Calculated properties

compound & symmetry & system & method & remark & CBM depth below vacuum [eV] & lab value \\
\hline
ordered Mg0.5Cd0.5S0.5Se0.5 & No. 156 & (11-20) surface, slab thickness = 6.3 Å & HSE06 & - & 3.37 & - \\
germanium monosulfide (GeS) & No. 186 & nanosheet, 1-layer-thick film & rev-vdW-DF2 & doubtful & 4.21 & GeS (Pnma): electron affinity = 4.11 eV (photoemission ionisation energy minus band gap) \\
ordered InP0.5As0.5 & No. 26 & (010) surface, slab thickness = 21.9 Å & HSE06 & - & 4.08 & - \\
PbCd3Se2Te2 & Amm2 & (010) surface, 15.1 Å film & LDA & - & 4.07 & - \\
HfSn2Se6 & P-31m & sheet, 2 layers & r2SCAN+D3(BJ) & - & 5.73 & - \\
BiCuBa & No. 187 & (11-20) surface, slab thickness = 4.6 Å & r²SCAN & - & 2.32 & - \\
BaHgAsF & P4/nmm & (100) surface, 6.7 Å film & TM & - & 3.26 & - \\
TlPtAsO6 & P312 & (11-20) surface, 7.6 Å film & LDA & - & 6.74 & - \\
ordered Cd0.5Hg0.5S & No. 122 & (110) surface, slab thickness = 8.3 Å & optB88-vdW & - & 4.66 & - \\
Pb5SSe2Te2 & C2/m & (010) surface, 6.6 Å film & r²SCAN & - & 4.32 & - \\
Hg2CdS3 & No. 119 & (100) surface, slab thickness = 6.2 Å & HSE06 & - & 4.23 & - \\
calcium hexafluorotitanate (CaTiF6) & No. 12 & (100) surface, slab thickness = 12.3 Å & LDA & - & 4.86 & - \\
TlRbI2 & No. 160 & (11-20) surface, slab thickness = 14.7 Å & HISS & - & 2.00 & - \\
SnPdSe4 & No. 10 & nanosheet, 1-layer-thick film & HSE06+D3(BJ) & - & 5.02 & - \\
PbZrF6 & Cmme & (110) surface, 15.6 Å film & HSE06 & - & 2.77 & - \\
calcium peroxide (CaO2) & - & (001)-cut slab, ~14 Å thick, outermost Ca replaced by Mg & HISS & - & 2.11 & - \\
MgZnS2 & I-42d & (110) surface, 3.9 Å film & PBEsol & - & 3.26 & - \\
vanadium dioxide (VO2) & No. 2 & (100) surface, slab thickness = 13.8 Å & HSEsol & doubtful: this k-mesh is coarse for a metal & 3.79 & - \\
cesium tetrabromogallate (CsGaBr4) & No. 62 & (100) surface, slab thickness = 6.1 Å & HSE06 & - & 2.60 & - \\
Sb2AsS2 & No. 12 & nanosheet, 1-layer-thick film & HSE06+D3 & - & 3.23 & - \\
indium phosphide (InP) & No. 136 & (100) surface, slab thickness = 14.3 Å & r²SCAN & - & 4.07 & InP (F-43m): electron affinity = 4.3 eV ((100) face, cleaned and annealed surface, UV photoemission) \\
Al2B3P4As & R3m & (11-20) surface, 3.5 Å film & PBEsol & - & 4.55 & - \\
bismuth selenide (Bi2Se3) & No. 11 & (100) surface, slab thickness = 21.7 Å & optB86b-vdW & - & 4.71 & - \\
Bi2MgBa & No. 129 & (100) surface, slab thickness = 4.7 Å & r²SCAN & - & 2.85 & - \\